## TaNb$_{2}$Mo$_{5}$ in I4/mmm, no. 139
r2SCAN results
density of states at the Fermi energy: 0.52 per eV per atom

## CsEuInTe3 in Cmcm
r2SCAN+rVV10 results
formation energy: -1.24 eV per atom

## Ag$_{2}$InGa$_{2}$ in C2/m, no. 12
r2SCAN results
minimum Ga–Ga interatomic distance: 2.55 Å
shortest Ag–Ga distance: 2.65 Å
shortest Ag–In distance: 2.92 Å

## Ca$_{6}$ZnIn in I4/mmm, no. 139
r2SCAN results
formation energy: -0.21 eV per atom

## LiRuF$_{4}$ in P2$_{1}$/c, no. 14
r2SCAN results
cell volume per atom: 11.1 Å³/atom

## TmCu4Ag in #216
r2SCAN results
minimum Cu–Cu interatomic distance: 2.47 Å
shortest Cu–Ag distance: 2.91 Å
shortest Tm–Cu distance: 2.92 Å

## Hf$_{3}$AgC in Cmcm, no. 63
r2SCAN results
calculated VBM–CBM gap: 0.00 eV

## RbAg$_{2}$YCl$_{6}$ in R3, no. 146
HSE06 results
calculated VBM–CBM gap: 3.93 eV

## bismuth tetroxide in I4$_{1}$/amd, no. 141
r2SCAN results
shortest Bi–O distance: 2.22 Å

## Ca2GeSe4 in Pnma
r2SCAN+rVV10 results
elastic stiffness constant C$_{44}$: 18.2 GPa
elastic stiffness constant C$_{55}$: 17.8 GPa
elastic stiffness constant C$_{66}$: 13.3 GPa

## Ba$_{2}$SnBiAs in P2$_{1}$/m, no. 11
r2SCAN+rVV10 results
remark: elastically unstable
elastic stiffness constant C$_{11}$: 32.9 GPa
elastic stiffness constant C$_{12}$: 20.4 GPa
elastic stiffness constant C$_{13}$: 21.9 GPa
elastic stiffness constant C$_{22}$: 45.1 GPa
elastic stiffness constant C$_{23}$: 21.2 GPa
elastic stiffness constant C$_{33}$: 33.1 GPa

## MgMnInO4 in P4122
r2SCAN+U results
shortest Mn–O distance: 1.94 Å
shortest Mg–O distance: 1.97 Å
shortest In–O distance: 2.11 Å

## Na2Mo3Te3O16 in C2
HSE06 results
calculated smallest direct gap: 3.80 eV
calculated SOC-corrected band gap: 3.68 eV
calculated direct gap E$_{g}$,dir with spin-orbit coupling included: 3.79 eV
lab value: band gap 2.95 eV

## ScMg4Pd15 in P4/mmm
r2SCAN results
spectral reflectance R(λ) at 450 nm: 62 %
spectral reflectance R(λ) at 550 nm: 56 %
spectral reflectance R(λ) at 633 nm: 53 %
spectral reflectance R(λ) at 650 nm: 53 %

## PdSbSe$_{3}$ in P2$_{1}$/m, no. 11
r2SCAN+rVV10 results
Pd 4d PDOS per atom integrated over occupied states: 8.9
Pd 4d-band center vs. E$_{F}$ (occupied states): -3.47 eV
Sb 5s PDOS per atom integrated over occupied states: 1.8
Sb 5s-band center vs. E$_{F}$ (occupied states): -9.34 eV
Sb 5p PDOS per atom integrated over occupied states: 2.6
Se 4p PDOS per atom integrated over occupied states: 4.3

## La$_{5}$Ga$_{2}$Te$_{2}$ in Cmce, no. 64
r2SCAN+rVV10 results
Ga-site V$_{zz}$: 4.27 ×10²¹ V/m²
gallium electric field gradient (EFG) asymmetry parameter: 0.10
size of the Ga NMR quadrupolar coupling C$_{Q}$: 17.7 MHz
highest nuclear quadrupole resonance frequency of gallium: 8.85 MHz
Te-site V$_{zz}$: -0.54 ×10²¹ V/m²
tellurium electric field gradient (EFG) asymmetry parameter: 0.30

## Y10RuAg3 in P63/mmc
r2SCAN results
volume magnetization μ$_{0M}$: 0.020 T
spin polarization at E$_{F}$: -7 %

## Pd4Au3Ga in I4/mmm
r2SCAN results
B$_{0}$: 167 GPa

## Rh3Se8 in R-3
r2SCAN results
ħω_p: 2.37 eV
v$_{F}$,rms: 3.95 ×10⁵ m/s
bulk resistivity × electron mean free path: 36.7 ×10⁻¹⁶ Ω m²
lowest free-carrier plasma energy: 1.08 eV
ħω_p (max): 2.80 eV
ρλ product along the best axis: 26.7 ×10⁻¹⁶ Ω m²

## PbO in Pnma
r2SCAN+rVV10 results
E_above_hull: 35 meV atom⁻¹
E$_{coh}$ per atom: 4.21 eV per atom
theoretical density: 9.87 g/cm3
ΔE$_{f}$ with SOC: -1.117 eV per atom
lab value: PbO (phase not stated): cohesive energy 661.5 kJ/mol (298.15 K, atomisation enthalpy at 298 K), density 9.6 g/cm³, formation enthalpy -217.32 kJ/mol (298.15 K)

## RbAg$_{3}$S$_{2}$ in C2/m, no. 12
r2SCAN + spin-orbit coupling results
spin splitting of the valence band: 0.00 meV
k-linear spin-splitting coefficient of the valence band: 0.00 eV Å
conduction-band spin splitting Δ$_{c}$: 0.00 meV
spin-splitting coefficient α$_{CB}$: 0.00 eV Å

## Zr4Ir3Pd in Pm
r2SCAN results
real part of the dielectric constant at a wavelength of 633 nm: 7.4
imaginary part of the relative permittivity at 633 nm: 19

## NiAuGa in C2/m, no. 12
r2SCAN results
Ni 3d PDOS per atom integrated over occupied states: 8.9
Ni 3d-band center vs. E$_{F}$ (occupied states): -1.82 eV
Au 5d PDOS per atom integrated over occupied states: 9.6
Au 5d-band center vs. E$_{F}$ (occupied states): -5.13 eV
Ga 4s PDOS per atom integrated over occupied states: 1.4
Ga 4s-band center vs. E$_{F}$ (occupied states): -7.16 eV

## CaErInCl$_{6}$ in P$\bar{3}$1c, no. 163
r2SCAN+rVV10 results
formation energy: -2.34 eV per atom

## Sr$_{5}$Pd$_{2}$Zn$_{5}$ in C2/m, no. 12
r2SCAN results
Pd-site V$_{zz}$: 5.95 ×10²¹ V/m²
palladium electric field gradient (EFG) asymmetry parameter: 0.14
size of the Pd NMR quadrupolar coupling C$_{Q}$: 94.9 MHz
highest nuclear quadrupole resonance frequency of palladium: 28.4 MHz

## Sn2SiS4 in Cm
r2SCAN+rVV10 results
formation energy: -0.52 eV per atom

## La$_{2}$Y$_{3}$Ag$_{3}$ in Immm, no. 71
r2SCAN results
cell volume per atom: 27.1 Å³/atom

## PrHBrCl in R3m
r2SCAN+rVV10 shifted to the HSE06 gap results
real part of the refractive index at 589 nm with the electric field perpendicular to c: 2.11
refractive index along the c axis at 589 nm: 1.97

## V$_{2}$RhPt$_{3}$ in Pmm2, no. 25
r2SCAN results
largest spin magnetic moment in an atom-centered sphere: 1.07 Bohr magnetons

## C$_{22}$H$_{18}$Br$_{4}$O$_{4}$ in C2/m, no. 12
r2SCAN+rVV10 results
effective hole mass parallel to b: 0.42 mₑ
effective hole mass parallel to a: 3.5 mₑ

## RhIr$_{7}$ in Fm$\bar{3}$m, no. 225
r2SCAN results
shear modulus: 229 GPa
E-modulus: 569 GPa
lateral contraction ratio ν: 0.24
theoretical density: 21.3 g/cm3
bulk modulus: 367 GPa
universal elastic anisotropy (A$_{U}$): 0.19

## zinc chromate in P2$_{1}$/c, no. 14
r2SCAN results
size of the Cr NMR quadrupolar coupling C$_{Q}$: 8.67 MHz
highest nuclear quadrupole resonance frequency of chromium: 4.87 MHz